formula	space group	system	functional	remark	V/N [Å³ per atom]	expt.
Ca$_{4}$LiSn$_{2}$ intermetallic	No. 166	-	DFT-LDA	-	28.4	-
Rb3KZn2Pb2	Pm	-	WC	-	37.7	-
AuHg2AlSe4	I-42m	-	PET-OMat-S (machine-learned potential)	-	27.8	-
WPd$_{9}$Au$_{2}$ intermetallic	No. 139	-	MACE-MPA-0 (machine-learned potential)	-	15.8	-
silicon(IV) oxide (SiO$_{2}$)	No. 182	-	hybrid DFT (HSE06)	-	16.0	SiO2 (P3121): volume 12.62 Å³/atom (diffraction)
RbNaCuP	P21/m	-	hybrid DFT (HSE06)	-	26.8	-
In2Al5As6Sb	R3m	+1.5% uniaxial strain along [1-100]	vdW-DF3-opt1	-	25.5	-
copper(II) aluminate (CuAl$_{2}$O$_{4}$)	No. 111	-	MS-PBEl	-	12.0	CuAl2O4 (Fd-3m): volume 9.40 Å³/atom (diffraction)
V$_{8}$CrMn intermetallic	No. 12	-	DFT (PBEsol)	-	12.4	-
SnSi3O6	R3	-	rev-vdW-DF2	-	13.1	-
La4H11F	Cm	-	PET-MAD-S 1.6 (machine-learned potential)	-	12.5	-
Mo4Rh8Co3Ni	Cm	+2% biaxial strain in the (010) plane	DFT (PBEsol)	-	13.4	-
C$_{8}$H$_{10}$BrNO	No. 2	-	r²SCAN+D3(BJ)	-	9.5	volume 10.09 Å³/atom (295 K, diffraction)
ZnPb3O4	Amm2	-	DFT (r2SCAN)	doubtful: two programs disagree under PBEsol	19.4	-
Ca$_{2}$GeS$_{4}$	No. 11	-	DFT (r2SCAN)	-	23.0	-
Rb$_{2}$Se$_{5}$ (rubidium selenide)	No. 12	-	B1WC	-	30.0	Rb2Se5 (P212121): volume 32.22 Å³/atom (diffraction)